{"formula": "orthorhombic Si4TaZr", "sg": "F222, No. 22", "xc": "PET-MAD-S 1.6 (machine-learned potential)", "volume [Å3/atom]": 15.3}
{"formula": "CdZn3STe3", "sg": "Pm", "case": "+2% biaxial strain in the (001) plane", "xc": "DFT (PBE)", "volume [Å3/atom]": 29.2}
{"formula": "orthorhombic Ag3CuIn8", "sg": "C222, No. 21", "case": "(001)-plane biaxial strain: -1.5%", "xc": "DFT (PBE)", "volume [Å3/atom]": 22.1}
{"formula": "TaAsI", "sg": "R3m", "case": "at 1 GPa", "xc": "optB88-vdW", "volume [Å3/atom]": 24.5}
{"formula": "simple cubic arsenic", "xc": "PBE+D3(BJ)", "volume [Å3/atom]": 19.4, "experiment": "As (R-3m): volume 21.52 Å³/atom (299 K, diffraction)"}
{"formula": "orthorhombic FeMnNi2", "sg": "Pmmm, No. 47", "xc": "MEAM (force field)", "volume [Å3/atom]": 11.6}
{"formula": "trigonal CuFe8Ni3", "sg": "P-3m1, No. 164", "case": "at 4 GPa", "xc": "MACE-MPA-0 (machine-learned potential)", "volume [Å3/atom]": 11.4}
{"formula": "tetragonal Al7Co2Cu3Ru2", "sg": "P4mm, No. 99", "case": "(001)-plane biaxial strain: +2.4%", "xc": "PET-OMat-S (machine-learned potential)", "volume [Å3/atom]": 13.2}